[r²SCAN] Fe3Te (space group P4/nmm): density = 6.63 g/cm³, energy above competing phases = 131 meV/atom, cohesive energy = 4.00 eV/atom, states at Fermi level = 0.92 per eV per atom
[r2SCAN, from the optical spectrum] Mo3O7F2 (space group Cmcm): plasma energy of the free electrons = 3.66 eV
[r2SCAN+rVV10] AlSi2C2N (space group P3m1), temperature: 300, grain: 20: lattice thermal conductivity along c at 300 K by the Boltzmann equation in r2SCAN = 214.19 W/(m K)
[r²SCAN] Na3IrB (space group P4/nmm): width of the hyperbolic range of photon energy = 0.00 eV, chroma C* = 23, lightness L* = 78, redness a* = 2, yellowness b* = 23, least plasma energy over polarisations = 1.34 eV
[isotropic Eliashberg theory in r2SCAN] tetragonal SnP: superconducting temperature by isotropic Eliashberg theory in r2SCAN = 0.2 K; vs experiment: SnP (Fm-3m): superconducting temperature = 2.8 K
[r2SCAN+rVV10, harmonic] Hf12Ti8Be2Ga5Sb9 (space group P-62m), element: Sb: lowest optical phonon at Γ (negative if imaginary) by r2SCAN = 63 cm⁻¹, highest phonon at Γ without the LO shift by r2SCAN = 565 cm⁻¹, lowest phonon among the waves that double the cell (negative if imaginary) by r2SCAN = 40 cm⁻¹, most imaginary phonon (negative, or 0 if there is none) by r2SCAN = 0 cm⁻¹, top of the phonon spectrum by r2SCAN = 565 cm⁻¹, mean phonon frequency by r2SCAN = 180 cm⁻¹
[r²SCAN] Cs2Al2OSe3 (space group P-1), (210) surface: surface energy = 0.18 J/m²
[r²SCAN] ZnSi3ON4 (space group Cc), (530) surface (remark: may be polar): surface energy = 1.81 J/m²
[HSE06] Rh2WO6 (space group P-31m): computed least direct gap = 1.37 eV
[r2SCAN+U] CdNiPd2O6 (space group Cmmm): volume = 11.0 Å³ per atom
[r2SCAN+U] MnTiGeO5 (space group P-1), (100) surface: surface energy = 0.90 J/m²
[r²SCAN] Zn2SiO4 (space group I-42d), temperature: 300: lattice thermal conductivity along c at 300 K by the Boltzmann equation in r2SCAN = 11.00 W/(m K), ratio of the lattice thermal conductivity to the linear expansion at 300 K in r2SCAN = 4.62 MW/m
[r2SCAN, quasi-harmonic to first order] AlRhO3 (space group P63/mmc): mean linear thermal expansion at 300 K by r2SCAN = 4.6 10⁻⁶/K, mean linear thermal expansion from 300 to 1000 K by r2SCAN = 6.4 10⁻⁶/K, mean Grüneisen parameter at 300 K by r2SCAN = 1.17, thermal pressure coefficient at 300 K by r2SCAN = 3.27 MPa/K
[Boltzmann equation in r2SCAN+rVV10] Tb4FeCr3O12 (space group P21/c): share of the lattice thermal conductivity that is tunnelling between modes at 300 K by the Boltzmann equation in r2SCAN = 8.73 %, mean width of the phonons, as a share of their frequency, at 300 K by the Boltzmann equation in r2SCAN = 1.67 %
[r2SCAN+rVV10] RbPrZnS3 (space group Pnma), (001) surface (remark: 4f levels left out): ionization energy = 3.74 eV
[r²SCAN] Sr3Mg6Sn2Si3 (space group P63/m): density = 3.43 g/cm³, energy above competing phases = 102 meV/atom, cohesive energy = 2.95 eV/atom
[r2SCAN+rVV10] InAlN2 (space group Pna21), (100) surface: surface energy = 2.05 J/m²
[r²SCAN] SrIrO3 (space group Cmcm), (130) surface: work function = 3.29 eV; vs experiment: SrIrO3 (orthorhombic perovskite, Pnma): work function = 5.3 eV (film, XPS secondary electron cut-off)
[r2SCAN+rVV10] Ag3TaTe4 (space group P-43m), temperature: 300: lattice thermal conductivity along c at 300 K by the Boltzmann equation in r2SCAN = 2.24 W/(m K)
[HSE06] KNbSe2 (space group P63/mmc): computed band gap = 1.13 eV
[r2SCAN+DMFT at 600 K with no U on the anions, paramagnetic, at long wavelengths] CoIr2S4 (space group Fd-3m), double counting: following, bands: r2scan, kelvin: 600, wavelength: 633: long-wave refractive index by DMFT = 3.60
[r²SCAN] K2Zn3Sn2Sb6 (space group I-4): density = 5.20 g/cm³, energy above competing phases = 59 meV/atom, cohesive energy = 2.36 eV/atom
[DD-RSH-CAM with spin-orbit coupling] LaLuSc2O6 (space group Pmc21): computed excess of the least direct gap over the band gap by DD-RSH-CAM = 0.02 eV
[r2SCAN+U] Zr11VO24 (space group P1): density = 5.67 g/cm³, energy above competing phases = 21 meV/atom
[a fit to the RPA's screening (on r2SCAN's bands)] IrBO3 (space group R-3c): inverse range of the screening = 1.51 Å⁻¹
[r2SCANh] NaBiTi2O2F8 (space group C2): computed band gap = 4.57 eV
[r²SCAN] B3O2F5 (space group P21): shear modulus = 17 GPa, Young's modulus = 40 GPa
[r²SCAN] CoAl5Te3O18 (space group C2/m): density = 5.53 g/cm³, energy above competing phases = 0 meV/atom, cohesive energy = 5.17 eV/atom
[HSEsol, of the electrons alone, at long wavelengths] ZnBeTe2 (space group I-42d): birefringence = 0.026, refractive index = 2.687
[r²SCAN] Gd2Mo4O15 (space group P-1): formation energy = -2.58 eV per atom
[r2SCAN+U] Ti2O3 (space group Pbca): shear modulus = 83 GPa, Young's modulus = 219 GPa; vs experiment: Ti2O3 (R-3c): shear modulus = 94.5 GPa
[r2SCAN+rVV10] ordered Ge0.25Si0.75 (space group R3m): formation energy = 0.01 eV per atom